potassium hexafluororuthenate(V) (KRuF6) [R-3, No. 148] by r²SCAN -> highest spin moment of any atom 1.842 μB
manganese(III) fluoride (MnF3) [R-3c, No. 167], keeping the CoF3 lattice by r2SCAN+rVV10 -> highest spin moment of any atom 3.547 μB; vs experiment: unstrained MnF3 (monoclinic, C2/c): ordered moment = 4 μB (for Mn, 4.2 K)
FeLuNO [P4/mmm, No. 123] by r²SCAN -> highest spin moment of any atom 3.512 μB
InMn2SbO6 [R3, No. 146], keeping the Mg2InSbO6 lattice by TASK -> highest spin moment of any atom 4.603 μB; vs experiment: unstrained InMn2SbO6 (alloy, R3): ordered moment = 3.2 μB (for Mn, 2 K, neutron powder diffraction)
FeLiF6 [R-3, No. 148], applied [0001]–[11-20] shear of +5.4% by HSE06 -> highest spin moment of any atom 2.594 μB, E(ε) − E(0) 1.766 meV atom⁻¹, shearing stress (τ) 0.863 GPa
Ag2FeSnS4 [Fmm2] by HISS -> highest spin moment of any atom 3.607 μB
FeNbP [F-43m, No. 216], keeping the NbFeAs lattice by r²SCAN -> highest spin moment of any atom 0.000 μB
V3GaO8 [Cm], -3.6% uniaxial strain along [010] by r2SCAN+D3(BJ) -> highest spin moment of any atom 1.115 μB, E(ε) − E(0) 8.244 meV atom⁻¹, σ (uniaxial, tension positive) -5.812 GPa
PdFeMn2 [Pmm2, No. 25], under 4 GPa by r2SCAN+SOC -> highest spin moment of any atom 3.858 μB, largest absolute orbital contribution to an atom's magnetic moment 0.052 μB
CrWO4 [Immm, No. 71] by MGGAC -> highest spin moment of any atom 2.780 μB
Bi2CeLi3 [P-3m1, No. 164] by r²SCAN -> highest spin moment of any atom 1.056 μB
FeK2GeTe4 [I-42m, No. 121], ε_[001] = -1%, uniaxial by r2SCAN+rVV10 -> highest spin moment of any atom 3.490 μB, E(ε) − E(0) 0.586 meV atom⁻¹, σ (uniaxial, tension positive) -0.589 GPa
stannite InMn2CuSe4, ε_biax = -2.25% in the (001) plane, all other strains zero by AM05 -> highest spin moment of any atom 4.074 μB
NiMgO2 [Pmmm, No. 47], ε_[001] = -4.5%, uniaxial by AM05 -> highest spin moment of any atom 1.146 μB, E(ε) − E(0) 21.75 meV atom⁻¹, σ (uniaxial, tension positive) -18.09 GPa
Sn2ZnFeO6 [R3, No. 146] by TASK -> highest spin moment of any atom 3.837 μB
FeAgI4 [I-4, No. 82] by TASK (remark: not the ground state) -> highest spin moment of any atom 3.872 μB
Tl2VF4 [I4/mmm, No. 139], +2.4% isotropic strain within the (001) plane by HSE06 -> highest spin moment of any atom 2.422 μB, E(ε) − E(0) 5.719 meV atom⁻¹, mean in-plane stress (negative in compression) 2.038 GPa
R-phase bismuth ferrite, ε_[0001] = -1.5%, uniaxial by r²SCAN -> highest spin moment of any atom 3.877 μB; vs experiment: unstrained BiFeO3 (rhombohedrally distorted perovskite, R3c): ordered moment = 4.11 μB (single crystal, for Fe)
NiCuBa2O4 [C2/m, No. 12] by LDA+U -> highest spin moment of any atom 0.580 μB
VSc3O4Br4 [Fmm2, No. 42] by r2SCAN+D3(BJ)-ATM -> highest spin moment of any atom 1.644 μB
RuSrTeO6 [P312, No. 149], ε_[0001] = -0.8%, uniaxial by HSE06 -> highest spin moment of any atom 1.338 μB, E(ε) − E(0) 0.269 meV atom⁻¹, σ (uniaxial, tension positive) -0.759 GPa
GdBr2I [Cmcm, No. 63] by PBEsol -> highest spin moment of any atom 6.920 μB
L12 Pt3Ni [Pm-3m, No. 221] by r²SCAN -> highest spin moment of any atom 1.032 μB
FeCaSrBaO5 [Imm2, No. 44] by WC (remark: doubtful: the k-mesh, or the interpolation on it, may be too coarse) -> highest spin moment of any atom 2.318 μB